Simulation summary

[MS0] BaVAsO6 [No. 162]: m_e* = 1.66 m_e
[optPBE-vdW] RbPdF6 [No. 166]: calculated energy gap = 0.0 eV
[r²SCAN] CrCu4 [No. 87]: N(E) within ~0.2 eV of E_F = 0.413 states/eV per atom, spin polarization near the Fermi level = 22.93 %, highest spin magnetic moment among all atomic sites = 3.432 μB
[r²SCAN] Pd3PtCu4 [P4/mmm], P4/mmm order with 50% unlike pairs: atomic volume = 13 Å^3/atom
[r²SCAN] AgMnF3 [No. 221]: calculated energy gap = 0.0 eV
[HSE03] Mo4ReS9Te [No. 8], -0.8% equibiaxial strain in (001): calculated energy gap = 0.0 eV
[SevenNet-l3i5 (machine-learned potential)] MgRhCuZn [No. 47] (remark: without LO-TO splitting): highest phonon wavenumber at q = 0 (without LO–TO splitting) = 298 cm⁻¹
[PET-OMat-S (machine-learned potential)] TaWTi2C4 [No. 12]: lowest Γ-point phonon frequency excluding acoustic modes (imaginary reported as negative) = 106.5 cm⁻¹
[r²SCAN] Pt7Ni4 [No. 2], +2% (010) biaxial strain, out-of-plane dimension fixed: N(E) within ~0.4 eV of E_F = 1.012 states/eV per atom, spin polarization near the Fermi level = -48.02 %, highest spin magnetic moment among all atomic sites = 1.037 μB
[PBEsol+D3] C9H8BrNO [No. 2], pressure: 8 GPa: calculated energy gap = 2.5 eV
[PBEsol] AgAu2Pb [No. 36], -2.25% equibiaxial strain in (100): calculated energy gap = 0.0 eV
[HSE06] Pb2Sn2HgS5 [No. 8]: shortest center-to-vertex distance in the S coordination polyhedron = 2.372 angstrom, longest S bond length in the first coordination shell = 3.145 angstrom
[MACE-MPA-0 (machine-learned potential)] Ca2La3YO8 [Amm2]: formation enthalpy = -3.1 eV atom⁻¹
[rev-vdW-DF2] TiS2O6 [P-3m1], on the lattice of ZrS2O6: 50th-percentile optical transition energy = 4.155 eV
[MACE-MPA-0+D3(BJ) (machine-learned potential)] AuCl3 [P21/c]: atomic volume = 27 Å^3/atom [observed: volume 26.81 Å³/atom (diffraction)]
[RPA@r2SCAN] 1T-HfSe2: relative total energy (Pnma phase taken as zero) = -232.9 meV atom⁻¹
[r²SCAN] FeAgO4 [No. 82], +1.6% equibiaxial strain in (100): length of lattice vector c = 4.612 angstrom, mass per unit volume = 4.364 g/cm^3, mean NN distance = 1.716 angstrom
[r²SCAN] RbVBr6 [No. 216], under uniaxial strain of +3% in the [001] direction: atomic volume = 35 Å^3/atom
[CHGNet 0.3.0 (machine-learned potential)] SrPbH2O2ClBr [No. 156], under uniaxial strain of +1.6% in the [11-20] direction: atomic volume = 20 Å^3/atom
[r²SCAN] CrV2WN4 [P3m1], P3m1 order with 9% unlike pairs: atomic volume = 9 Å^3/atom
[r²SCAN] Sr2CoCuP2 [No. 187]: formation enthalpy = -0.8 eV atom⁻¹
[PBEsol] Li3ClI2 [No. 44]: lowest Γ-point phonon frequency excluding acoustic modes (imaginary reported as negative) = 40.68 cm⁻¹
[WC] Zn3Pt2Ga4 [C2/m]: N(E) within ~0.2 eV of E_F = 0.298 states/eV per atom
[WC] Rb2KAs [No. 194], +1% (0001) biaxial strain, out-of-plane dimension fixed: N(E) within ~0.2 eV of E_F = 0.688 states/eV per atom